Simulation summary

Task: estimate the PET-OMat-S (machine-learned potential) result for Ti6CoPt [I4/mmm].
Answer: volume per atom 15.8 Å^3/atom

Task: estimate the HSE06+D3 result for N [Immm].
Answer: computed VBM–CBM gap 9.56 eV
Experiment gives N2 (Pa-3) an optical gap of 8.5 eV (film, 6 K, VUV absorption).

Q: What does MACE-MPA-0 (machine-learned potential) give for NbPt5Zn2 [I4/mmm] (-3% biaxial strain in the (001) plane, other dimensions held)?
A: The strain energy is 45.95 meV per atom and the average in-plane normal stress (+ tensile, − compressive) is -17.72 GPa.

Q: What does r2SCAN give for Y2PdPb [P21/m] (on the lattice of Y2PdGe)?
A: The DOS near EF (about ±0.2 eV) is 0.289 states/eV per atom.

Task: estimate the N12-SX result for ordered In0.25Al0.75S [P63mc].
Answer: computed Eg^dir 3.203 eV

Task: estimate the PBEsol result for AgAlGeO4 [I-4] (+2.4% biaxial strain in (001), no Poisson relaxation).
Answer: hole effective mass (harmonic mean over directions) 3.515 mₑ, strain energy 7.271 meV per atom and average in-plane normal stress (+ tensile, − compressive) 3.536 GPa

Task: estimate the WC result for CoPd2 [Cmcm] (moments aligned in the same direction).
Answer: computed VBM–CBM gap 0.00 eV

Task: estimate the r2SCAN+D3(BJ) result for C4H12I6O4Ta2 [P-1].
Answer: computed Eg^dir 1.824 eV

Q: What does HSE06 give for Zr2Co3Ni [R-3m] ((10-10) biaxial strain, ε = -0.75%)?
A: The DOS near EF (about ±0.2 eV) is 0.796 states/eV per atom, the strain energy is 1.329 meV per atom and the average in-plane normal stress (+ tensile, − compressive) is -2.380 GPa.

Q: What does PET-OMat-S (machine-learned potential) give for Ba8InN4 [R-3m]?
A: The volume per atom is 37.9 Å^3/atom.

Q: What does WC give for CaZnSi [P-6m2]?
A: The computed VBM–CBM gap is 0.00 eV.

Q: What does LDA give for MgZnSSe [P63mc]?
A: The computed VBM–CBM gap is 1.72 eV.

Task: estimate the HSE06+D3(BJ) result for GaAlSe3 [Cmc21] (+2.4% biaxial strain in (010), no Poisson relaxation).
Answer: computed Eg^dir 2.368 eV

Task: estimate the SevenNet-0 (machine-learned potential) result for Ti5In3 [P63/mcm].
Answer: B0 99 GPa

Q: What does r2SCAN give for FeRuGa [Amm2]?
A: The DOS near EF (about ±0.4 eV) is 0.696 states/eV per atom, the spin polarisation near the Fermi level is -19.12 % and the largest on-site spin moment is 2.792 μB.

Q: What does PBEsol give for Cd7ZnSeTe7 [R3m]?
A: The computed Eg^dir is 0.362 eV.